## Mg5 S4 Se1 (C2/m)
GGA-PBEsol results
E_form: -1.44 eV atom⁻¹

## CaMgPd2Al2 (P-3m1)
WC results
remark: doubtful: it includes the strain energy of another functional's geometry
E_form: -0.66 eV atom⁻¹

## Ba3 Ca3 O18 Sr2 Ta4 (P6̄)
MACE-MPA-0 (machine-learned potential) results
E_form: -3.14 eV atom⁻¹

## Cu4 Fe2 Ge1 S8 Si1 (Pm)
r²SCAN+rVV10 results
E_form: -0.57 eV atom⁻¹

## Sc2RhZn (P4/mmm)
r²SCAN+rVV10 results
E_form: -0.74 eV atom⁻¹

## MgCd2ZnSe4 (P-42m)
DFT-LDA results
remark: doubtful: it includes the strain energy of another functional's geometry
E_form: -0.72 eV atom⁻¹

## gamma-Si₃N₄ (Fd3̄m)
r2SCAN meta-GGA results
E_form: -1.12 eV atom⁻¹
measured: formation enthalpy = -776 kJ/mol (powder, oxide melt drop solution calorimetry)

## In1 Ir1 Li1 Nb1 (F4̄3m)
PET-OMat-S (machine-learned potential) results
E_form: -0.43 eV atom⁻¹

## Au2 Ba1 Sn2 (P2₁/m)
optB86b-vdW results
remark: doubtful: it includes the strain energy of another functional's geometry
E_form: -0.64 eV atom⁻¹

## TiNiC (P-62m)
MS1 results
E_form: -0.37 eV atom⁻¹

## Al1 Li1 O2 (Pna2₁)
GGA-PBEsol results
E_form: -2.76 eV atom⁻¹
measured: Al1 Li1 O2 (P41212): formation enthalpy = -1190 kJ/mol (298 K, Kubaschewski's thermochemical tables)

## P1 Pt5 Ti1 (P4/mmm)
HSE06 hybrid DFT results
E_form: -0.83 eV atom⁻¹

## Ge2 Se1 Te3 Y6 (C2)
SevenNet-l3i5 (machine-learned potential) results
E_form: -1.37 eV atom⁻¹

## Al4 Hf1 Ta1 (F4̄3m)
MS-B86bl results
E_form: -0.29 eV atom⁻¹

## Al6 Rh1 Sr1 (P4/mmm)
GGA-PBEsol results
E_form: -0.41 eV atom⁻¹

## Mo5 Nb1 Ta2 (I4/mmm)
MS-PBEl results
remark: doubtful: it includes the strain energy of another functional's geometry
E_form: -0.15 eV atom⁻¹